Simulation summary

## PtGe2 (P21/c)
DFT (r2SCAN) results
volume: 18.1 Å³ per atom
lab value: PtGe2 (Pnnm): volume = 17.39 Å³/atom (diffraction)

## TaCoSi (Pnma), (013)-oriented surface, nonmagnetic calculation
DFT (PBEsol) results
surface energy: 3.04 J/m²